1. AuAlZn [P4/mmm], 4/4 superlattice: PBEsol computed VBM–CBM gap 0.00 eV
2. ZrTaC2 [P-3m1], 3/3 superlattice: PBEsol computed VBM–CBM gap 0.00 eV
3. Ca4AgAuN2 [Amm2], 1 + 1 superlattice: HSE06 (remark: doubtful: the gap is so narrow that the bands may be crossed or inverted) computed VBM–CBM gap 0.06 eV
4. Ca2LiCdGa6 [P-4m2], 1 + 1 superlattice: rev-vdW-DF2 computed VBM–CBM gap 0.00 eV
5. Ca2Ir3Pb [R-3m]: PBEsol computed VBM–CBM gap 0.00 eV
6. AgAlSe2 (silver aluminium selenide) [Pmn21]: HSE06 computed VBM–CBM gap 0.77 eV; vs observed: AgAlSe2 (I-42d): band gap = 2.7 eV (powder, diffuse reflectance)
7. VNiGe [P-6m2]: PBEsol+DMFT computed VBM–CBM gap 0.00 eV
8. TaMnNi2 [I4/mmm]: PBEsol+SOC computed VBM–CBM gap 0.00 eV
9. Ca2La2Zn2Al [R-3m], 2/2 superlattice: HISS computed VBM–CBM gap 0.00 eV
10. Ti4PdCu [Cmmm]: vdW-DF-C09 computed VBM–CBM gap 0.00 eV
11. LiCuAl2Se4 [I-4]: LDA computed VBM–CBM gap 1.59 eV
12. EuFCl [P4/nmm]: HSE06 computed VBM–CBM gap 2.62 eV
13. Ta2CSeTe, free-standing 2D crystal, bilayer, parallel stacking, Te over Ta: LDA computed VBM–CBM gap 0.00 eV
14. CaAu2Sn2 [C2/m]: r²SCAN+D3(BJ) computed VBM–CBM gap 0.00 eV
15. Pt2Ni [I4/mmm]: PBEsol+DMFT computed VBM–CBM gap 0.00 eV
16. Pt2Pd2Ni2AlGa [Pmmm], 2/2 superlattice: HISS computed VBM–CBM gap 0.00 eV
17. AgSbSe [Pnma]: LDA computed VBM–CBM gap 0.00 eV
18. LaTaO4 (lanthanum tantalate) [Cmc21]: r²SCANh computed VBM–CBM gap 4.68 eV
19. Tm2PdPtSb2 [P-4m2], 1/1 superlattice: PBEsol computed VBM–CBM gap 0.00 eV
20. cubic sodium niobium oxide: DD-r²SCANH computed VBM–CBM gap 3.35 eV; vs observed: optical gap = 3.29 eV (cubic, powder, polymerised gel synthesis, UV-visible absorption)
21. Ba2SrMgSe2S2 [Pm], 3/3 superlattice: HSE06 computed VBM–CBM gap 2.69 eV
22. Ca2Rh2SiGeN2 [P4mm], 1/1 superlattice: PBEsol computed VBM–CBM gap 0.00 eV
23. B2 Mo0.5W0.5, 1/1 superlattice: WC computed VBM–CBM gap 0.00 eV
24. Mn2SSe2, free-standing 2D crystal, two monolayers stacked with a 180° twist, selenium above selenium: HSE12s computed VBM–CBM gap 0.00 eV
25. Cu2C2N2SeS [Pc], 2/2 superlattice: revTPSS computed VBM–CBM gap 2.17 eV
26. TaTiW2 [P4/mmm], 1/1 superlattice: r2SCAN computed VBM–CBM gap 0.00 eV
27. Ca2Sn4Se3S3 [P2/c], 2/2 superlattice: DD-r²SCANH (remark: doubtful: differences from other cells or methods may come from unequal k-meshes, smearings or other settings) computed VBM–CBM gap 0.89 eV
28. RbAlAs [C2/m]: PBEsol computed VBM–CBM gap 0.42 eV
29. CoNi [P4/nmm], 2/2 superlattice: PBEsol+DMFT computed VBM–CBM gap 0.00 eV
30. LaZrCo2Ge2 [P-3m1]: v2-sregTM computed VBM–CBM gap 0.00 eV
31. BaMg2CuIn [I4mm]: HSE06 computed VBM–CBM gap 0.00 eV
32. CaCuAuSn2 [P2/m], 1 + 1 superlattice: HSE06 computed VBM–CBM gap 0.00 eV